Simulation summary

r2SCAN meta-GGA run on Ti2Ta3Rh intermetallic (C2/m, monoclinic) finished: volume = 17 Å³ per atom
r2SCAN meta-GGA run on Sc3Ir2Pd (P4/mmm) finished: volume = 17 Å³ per atom
r2SCAN+rVV10 run on bismuth indium sulfide (BiInS2) (P3m1, trigonal) finished: volume = 25 Å³ per atom
r2SCAN meta-GGA run on MgAg3Au4 intermetallic (I4/mmm, tetragonal) finished: volume = 17 Å³ per atom
r2SCAN meta-GGA run on uranium vanadium oxide (U2V2O11) (P21/c, monoclinic) finished: volume = 16 Å³ per atom; vs experiment: volume = 15.70 Å³/atom (diffraction)
r2SCAN+rVV10 run on potassium sodium silver selenide (KNaAg2Se2) (P-3m1, trigonal) finished: volume = 24 Å³ per atom
r2SCAN+rVV10 run on barium aluminum sulfide (Ba2AlS4) (P21/m, monoclinic) finished: volume = 26 Å³ per atom
r2SCAN meta-GGA run on calcium iron germanide (Ca3Fe2Ge4) (C2/m, monoclinic) finished: volume = 21 Å³ per atom
r2SCAN meta-GGA run on La11Ag4Al9 intermetallic (Cmmm, orthorhombic) finished: volume = 27 Å³ per atom
r2SCAN+U run on cobalt tantalum oxide (CoTa2O6) (P321, trigonal) finished: volume = 11 Å³ per atom; vs experiment: CoTa2O6 (P42/mnm): volume = 11.43 Å³/atom (diffraction)
r2SCAN+rVV10 run on HgGeBr2 (R3m, rhombohedral) finished: volume = 31 Å³ per atom
r2SCAN meta-GGA run on tetragonal Mn3Ge (I4/mmm) finished: volume = 13 Å³ per atom
r2SCAN meta-GGA run on platinum gold germanide (Pt2AuGe4) (R-3m, rhombohedral) finished: volume = 18 Å³ per atom
r2SCAN meta-GGA run on lanthanum titanium osmium oxide (LaTiOsO6) (P312, trigonal) finished: volume = 13 Å³ per atom
r2SCAN meta-GGA run on TiNbIn intermetallic (P63/mmc, hexagonal) finished: volume = 18 Å³ per atom
r2SCAN meta-GGA run on calcium magnesium scandium selenide (Ca3MgSc3Se8) (R-3m, rhombohedral) finished: volume = 24 Å³ per atom
r2SCAN+U+rVV10 run on zinc cobalt bromide (Zn2CoBr6) (Ibam, orthorhombic) finished: volume = 30 Å³ per atom
r2SCAN meta-GGA run on Rb3CaAs2O8 (C2/m, monoclinic) finished: volume = 17 Å³ per atom
r2SCAN meta-GGA run on Ni3Cu4Zn2 intermetallic (C2/m, monoclinic) finished: volume = 11 Å³ per atom
r2SCAN meta-GGA run on Sr2Te3O8 (C2/c) finished: volume = 22 Å³ per atom
r2SCAN meta-GGA run on Fe9Ir3B4 (Pm) finished: volume = 11 Å³ per atom
r2SCAN meta-GGA run on lanthanum silver oxide (LaAgO3) (Pbcm, orthorhombic) finished: volume = 15 Å³ per atom
r2SCAN+rVV10 run on GeBrF (P21/m) finished: volume = 23 Å³ per atom
r2SCAN+rVV10 run on Sr3AcSb2N (Immm) finished: volume = 32 Å³ per atom
r2SCAN meta-GGA run on V2Os3Si2 (R3m) finished: volume = 14 Å³ per atom
r2SCAN meta-GGA run on Ni5SiAs (P4/mmm, tetragonal) finished: volume = 12 Å³ per atom
r2SCAN meta-GGA run on Sr3Pd3Cu2 intermetallic (Cmcm, orthorhombic) finished: volume = 23 Å³ per atom
r2SCAN meta-GGA run on Ag8ZnAl2 (C2/m) finished: volume = 17 Å³ per atom
r2SCAN meta-GGA run on lanthanum palladium platinum silicide (La2Pd3PtSi4) (P-4m2, tetragonal) finished: volume = 18 Å³ per atom
r2SCAN meta-GGA run on hurlbutite (CaBe2P2O8) finished: volume = 11 Å³ per atom; vs experiment: volume = 10.93 Å³/atom (diffraction)
r2SCAN+rVV10 run on Fr2TiTe3 (Cmcm) finished: volume = 43 Å³ per atom
r2SCAN meta-GGA run on ytterbium palladium oxide (YbPdO3) (Cmcm, orthorhombic) finished: volume = 11 Å³ per atom